Simulation summary

1. anatase-type tin dioxide: B1WC calculated VBM–CBM gap 3.20 eV; vs experiment: SnO2 (rutile, P42/mnm): band gap 3.8 eV (powder, UV-vis-NIR diffuse reflectance)
2. AgHf3 (P4/mmm, #123): optPBE-vdW ΔH_f -0.06 eV/atom
3. VNb2Mn3 (P4/mmm), on the lattice of TaNb2Mn3: hybrid DFT (HSE06) near-Fermi-level density of states (DOS, window half-width ≈ 0.2 eV) 0.199 states/eV per atom
4. WSeTe (C2/m, #12), biaxially strained by -3% in the (100) plane, cell otherwise fixed: HSE06+D3(BJ) near-Fermi-level density of states (DOS, window half-width ≈ 0.2 eV) 0.176 states/eV per atom, total energy per atom referenced to zero strain 33.13 meV per atom, average in-plane stress (σ_xx + σ_yy)/2 (tensile > 0) -8.746 GPa
5. IrNb3 (Pm-3n, #223): hybrid DFT (HSE06) near-Fermi-level density of states (DOS, window half-width ≈ 0.4 eV) 0.501 states/eV per atom
6. InAuPd4 (C2/m, #12), at 6 GPa: PET-MAD-S 1.6 (machine-learned potential) lowest zone-centre optic mode frequency (negative when imaginary) 100.9 cm^-1
7. B3 magnesium selenide, -1.6% equibiaxial strain in (001): hybrid DFT (HSE06) calculated smallest direct gap 3.655 eV; vs experiment: unstrained MgSe (zinc blende, F-43m): band gap 4.05 eV (300 K)
8. Al2CuNaO4 (R-3m, #166), (1+1) SL: GAM ΔH_f -1.71 eV/atom
9. IrFeSrSe6 (P312, #149): DFT (PBEsol) elastic tensor component C13 38.80 GPa, elastic tensor component C33 41.88 GPa, elastic tensor component C44 20.76 GPa, maximum local spin moment 1.159 μB, Poisson's ratio (Hill) 0.342, aggregate compressional wave velocity V_P 3.399 km/s
10. CsIrSe2 (P63/mmc): hybrid DFT (HSE06) Θ_D (elastic) 238.1 K
11. AlPdTi (P63/mmc, #194): MACE-MPA-0 (machine-learned potential) (remark: without LO-TO splitting) top zone-centre optical mode 297 cm^-1
12. Cd3Mg2SSe4 (R3m, #160), -0.75% equibiaxial strain in (0001): DFT (PBEsol) (remark: doubtful) mean electronic dielectric constant ε_∞ 6.214, long-wavelength index of refraction (isotropic average) 2.493
13. CoFeCrSi (F-43m, #216): SCAN near-Fermi-level density of states (DOS, window half-width ≈ 0.2 eV) 0.500 states/eV per atom, average band velocity magnitude at E_F 2.019 10⁵ m/s, spin polarisation near the Fermi level 99.98 %, maximum local spin moment 1.862 μB
14. Na2SCl4IBr (I4, #79): DFT (r2SCAN) (remark: doubtful) hole effective mass (harmonic mean over directions) 0.687 m_0
15. magnesium oxide (P42/mnm, #136), [110] axis strained by -1.5%, remaining dimensions unchanged: HSE06+BSE BSE refractive index at 589 nm 1.813; vs experiment: unstrained MgO (fcc, Fm-3m): refractive index 1.736 (at 589 nm)
16. NiIrMnV (Pmmm, #47): DFT (PBEsol) (remark: doubtful) mean atomic volume 12.0 Å3/atom